Calculated properties

rock-salt ScC (space group Fm-3m) by GGA-PBE -> elastic stiffness c44 56.68 GPa, Poisson's ratio (Hill) 0.293, polycrystalline longitudinal elastic wave velocity vl 8.292 km s⁻¹, transverse sound velocity vt of the polycrystalline aggregate 4.485 km s⁻¹, θD from elastic constants 637.0 K
Ba2CdAs2 (space group Cmc21) by HSE06@PBE -> calculated minimum direct band gap 1.044 eV
cubic strontium tin oxide by r²SCAN -> me* 0.23 m_0
NiCoSi2 (space group #31), with the lattice vectors of CoNiGe2 by GGA-PBEsol -> DOS within ~0.2 eV of EF 0.359 states/eV per atom
CrMnBa2O6 (space group #123) by GGA-PBE -> ΔEf -2.21 eV per atom
Al2Ni3Ti3 (space group #6), uniaxial ε_[001] = +2%, ε⊥ = 0 by MEAM (force field) -> E(ε) − E(0) 3.949 meV atom⁻¹, uniaxial stress (tension positive) 4.448 GPa
HgLi2GeO4 (space group #20) by SevenNet-0+D3(BJ) (machine-learned potential) -> shear modulus (VRH average) 21.83 GPa, Young's modulus E in the Hill approximation 59.20 GPa, Poisson's ratio (Hill) 0.356, polycrystalline longitudinal elastic wave velocity vl 4.138 km s⁻¹, transverse sound velocity vt of the polycrystalline aggregate 1.956 km s⁻¹, θD from elastic constants 280.3 K
vacancy-ordered double perovskite cesium hexachlorotellurate, uniaxial strain ε = -1.5% along [110] by GGA-PBEsol (remark: doubtful) -> me* 0.61 m_0
Pd4Pt2Ge2Si (space group #6) by PET-OMat-S (machine-learned potential) -> ΔEf -0.55 eV per atom
h-boron nitride, uniaxial strain ε = +3% along [1-100] by rev-vdW-DF2 -> E(ε) − E(0) 20.08 meV atom⁻¹, uniaxial stress (tension positive) 23.65 GPa
rock-salt TiN (space group Fm-3m), +2.4% biaxial strain in the (111) plane, other dimensions held by SCAN -> DOS within ~0.2 eV of EF 0.425 states/eV per atom, avg. Fermi velocity vF 7.033 10⁵ m/s
TiHf2S6 (space group #12), (001) biaxial strain, ε = +2% by r2SCAN+D3(BJ) (remark: doubtful) -> me* 0.94 m_0
AlB7P8 (space group P-6m2), at 4.5 GPa by PBE+D3(BJ) -> cell parameter a 6.537 Å, lattice constant c 6.256 Å, density 2.514 g/cm3, mean nearest-neighbor separation 1.866 Å, minimum first-shell coordination distance d_min of B 1.801 Å, distance from B to its farthest first-shell neighbor 1.888 Å
In2SeS (space group P-6m2), -1.5% biaxial strain in the (0001) plane by PBE+D3(BJ) -> cell parameter a 3.897 Å, lattice constant c 16.65 Å, density 5.169 g/cm3, mean nearest-neighbor separation 2.584 Å, minimum first-shell coordination distance d_min of S 2.539 Å, distance from S to its farthest first-shell neighbor 2.539 Å
diarsenic trisulfide (As2S3) (space group #12) by PBE+D3(BJ) -> average distance from the S site to its first coordination shell 2.572 Å
Sn3As4 (space group #176) by GGA-PBE -> ΔEf 0.15 eV per atom
In4P2AsBi (space group R3m) by SevenNet-l3i5 (machine-learned potential) (remark: without LO-TO splitting) -> highest phonon wavenumber at q = 0 (without LO–TO splitting) 314 cm^-1
TiZrSe4, two-dimensional crystal, biaxially strained in plane by +0.8% by LDA -> density of states at the Fermi level 0.119 states/eV per atom
rock-salt cadmium(II) telluride (space group #225) by WC -> DOS within ~0.2 eV of EF 0.437 states/eV per atom, avg. Fermi velocity vF 5.903 10⁵ m/s
ZrMoSe3Te (space group P3m1) by r2SCAN+rVV10 -> volume 24.1 Å^3/atom
GeSb2Se2Te2, sheet by GGA-PBE (remark: doubtful) -> valence band maximum below the vacuum level 5.78 eV
titanium(IV) bromide (TiBr4) (space group #15), (001) biaxial strain, ε = -1.2% by PBE+D3(BJ) -> volume 28.5 Å^3/atom; vs measured: unstrained TiBr4 (Pa-3): volume 35.67 Å³/atom (diffraction)
Fe2CoNi (space group Cm) by WC -> net magnetic moment μ 1.84 μ_B/atom
Sn2GeSi (space group #25) by LDA (remark: without LO-TO splitting) -> highest phonon wavenumber at q = 0 (without LO–TO splitting) 343 cm^-1